According to DFT (PBEsol), the scandium indium gallium oxide ScInGa2O6 (R3) has an elastic tensor component C33 of 283.8 GPa, an elastic tensor component C44 of 75.44 GPa, an isotropic Poisson ratio (VRH) of 0.322, a longitudinal acoustic velocity (polycrystalline average) of 7.061 km s⁻¹, a speed of sound (shear waves, polycrystal) of 3.615 km s⁻¹ and a ΘD (elastic) of 543.4 K.

At the DFT (PBE) level, the scandium yttrium aluminum oxide ScY2AlO6 (R3) shows an elastic tensor component C33 of 199.1 GPa, an elastic tensor component C44 of 72.08 GPa, an isotropic Poisson ratio (VRH) of 0.305, a longitudinal acoustic velocity (polycrystalline average) of 7.386 km s⁻¹, a speed of sound (shear waves, polycrystal) of 3.912 km s⁻¹ and a ΘD (elastic) of 562.8 K.

At the DFT-LDA level, AlBN2 (P3m1) shows an elastic tensor component C33 of 672.7 GPa and an elastic tensor component C44 of 128.6 GPa.

According to GFN1-xTB (tight binding), HfSi4C3Ge2 (I-4m2) (remark: doubtful: it relaxed to a cell whose proportions differ from the given one's by over 8%) has an elastic tensor component C33 of 149.1 GPa, an elastic tensor component C44 of 49.31 GPa, an isotropic Poisson ratio (VRH) of 0.343, a longitudinal acoustic velocity (polycrystalline average) of 6.205 km s⁻¹, a speed of sound (shear waves, polycrystal) of 3.033 km s⁻¹ and a ΘD (elastic) of 404.0 K.

According to DFT (PBE), Al2PAs (P-4m2) has an elastic tensor component C33 of 114.6 GPa, an elastic tensor component C44 of 56.89 GPa, an isotropic Poisson ratio (VRH) of 0.250, a HV (empirical estimate) of 6.711 GPa, a longitudinal acoustic velocity (polycrystalline average) of 6.685 km s⁻¹ and a speed of sound (shear waves, polycrystal) of 3.859 km s⁻¹.

At the DFT (PBE) level, hexagonal La2O3 (P-3m1) shows an elastic tensor component C33 of 133.5 GPa and an elastic tensor component C44 of 57.23 GPa.

When LiCoO2 (R-3m) is measured, the Poisson's ratio is 0.24 (pulse-echo ultrasound), the longitudinal speed of sound is 6.96 km/s (roughly, at 95% of full density, by pulse-echo ultrasound, on a textured polycrystal) and the transverse speed of sound is 4.088 km/s (polycrystal, 95% dense, ultrasonic pulse-echo). At the DFT (PBEsol) level, layered LiCoO2 (R-3m) shows an elastic tensor component C33 of 223.2 GPa, an elastic tensor component C44 of 59.99 GPa, an isotropic Poisson ratio (VRH) of 0.260, a longitudinal acoustic velocity (polycrystalline average) of 7.354 km s⁻¹, a speed of sound (shear waves, polycrystal) of 4.188 km s⁻¹ and a ΘD (elastic) of 695.9 K.

At the DFT (PBE) level, the rubidium tin oxide Rb2Sn2O5 (P4/mmm) shows an elastic tensor component C33 of 89.29 GPa, an elastic tensor component C44 of 30.75 GPa and an isotropic Poisson ratio (VRH) of 0.283.

According to DFT (PBE), the lead aluminum niobium oxide Pb2AlNbO6 (P4/mmm) has an elastic tensor component C33 of 260.0 GPa and an elastic tensor component C44 of 101.8 GPa.

According to DFT (PBEsol), Ba3ZrNb2O9 (P-3m1) has an elastic tensor component C33 of 282.5 GPa and an elastic tensor component C44 of 108.8 GPa.

At the DFT (PBEsol) level, InGaO3 (P63/mmc) shows an elastic tensor component C33 of 279.1 GPa, an elastic tensor component C44 of 92.64 GPa, an isotropic Poisson ratio (VRH) of 0.320, a longitudinal acoustic velocity (polycrystalline average) of 6.565 km s⁻¹, a speed of sound (shear waves, polycrystal) of 3.380 km s⁻¹ and a ΘD (elastic) of 498.5 K.

According to DFT (PBEsol), the gallium aluminum phosphide GaAl2P3 (P3m1) has an elastic tensor component C33 of 168.9 GPa and an elastic tensor component C44 of 42.25 GPa.